How well do first-principles methods describe Ruddlesden–Popper BaLa2In2O7?

### Volume
| source | value | notes |
|---|---|---|
| r2SCAN | 15.3 Å³/atom | calculated |
| HSE06 | 15.21 Å³/atom | calculated |
| expt. | 15.18 Å³/atom | diffraction |